DFT results

With r2SCAN, of the electrons alone, we obtain for LaBr$_{3}$(ClO$_{2}$)$_{2}$ (space group P$\bar{1}$, no. 2) a birefringence of 1.019 and an optical refractive index of 2.141.
With r2SCAN, of the electrons alone, at long wavelengths, we obtain for K$_{4}$HfTe$_{3}$Br$_{2}$ (space group Cmcm, no. 63) a birefringence of 0.956 and an optical refractive index of 2.303.
With r2SCAN, of the electrons alone, at long wavelengths, we obtain for Ra$_{2}$PbF$_{6}$ (space group I4/mmm, no. 139) a birefringence of 0.016 and an optical refractive index of 1.606.
Calculations on NbO2(ClO2) (space group Pc) with r2SCAN, of the electrons alone, at long wavelengths yield a birefringence of 0.048 and an optical refractive index of 2.063.
Calculations on SrLaBr$_{5}$ (space group P2$_{1}$/m, no. 11) with r2SCAN, of the electrons alone yield a birefringence of 0.080 and an optical refractive index of 1.858.
With r2SCAN, of the electrons alone, at long wavelengths, we obtain for PbHfCl$_{6}$ (space group P$\bar{3}$1c, no. 163) a birefringence of 0.050 and an optical refractive index of 1.964.
With r2SCAN, of the electrons alone, at long wavelengths, we obtain for Zr$_{7}$O$_{9}$F$_{10}$ (space group Pbam, no. 55) a birefringence of 0.191 and an optical refractive index of 1.870.
With r2SCAN, of the electrons alone, at long wavelengths, we obtain for Rb$_{2}$PdAs$_{2}$ (space group Cmcm, no. 63) a birefringence of 0.619 and an optical refractive index of 2.625.
With r2SCAN, of the electrons alone, at long wavelengths, we obtain for Hg$_{2}$Sb$_{3}$I (space group C2/c, no. 15) a birefringence of 0.331 and an optical refractive index of 3.775.
Calculations on KAsF6 (space group R-3) with r2SCAN, of the electrons alone, at long wavelengths yield a birefringence of 0.012 and an optical refractive index of 1.419.
Calculations on NaBi(CO$_{3}$)$_{2}$ (space group C2/c, no. 15) with HSE06, of the electrons alone, at long wavelengths yield a birefringence of 0.248 and an optical refractive index of 1.753.
With HSE06, of the electrons alone, at long wavelengths, we obtain for delafossite CuScO$_{2}$ (space group R$\bar{3}$m, no. 166) a birefringence of 0.176 and an optical refractive index of 2.154.
Calculations on RbScO2 (space group P63/mmc) with HSE06, of the electrons alone, at long wavelengths yield a birefringence of 0.093 and an optical refractive index of 1.880.
With r2SCAN, of the electrons alone, at long wavelengths, we obtain for B$_{2}$TeSe$_{4}$ (space group I4/m, no. 87) a birefringence of 0.688 and an optical refractive index of 3.132.
Calculations on TlInS$_{2}$-III (space group P6$_{3}$/mmc, no. 194) with r2SCAN, of the electrons alone, at long wavelengths yield a birefringence of 0.366 and an optical refractive index of 2.987. Measurements on TlInS2 (C2/c) find a refractive index of 2.58 (at 1100 nm, in the basal plane, 300 K, reflection and transmission).
Calculations on ThNBr (space group P4/nmm, no. 129) with r2SCAN, of the electrons alone, at long wavelengths yield a birefringence of 0.172 and an optical refractive index of 2.408.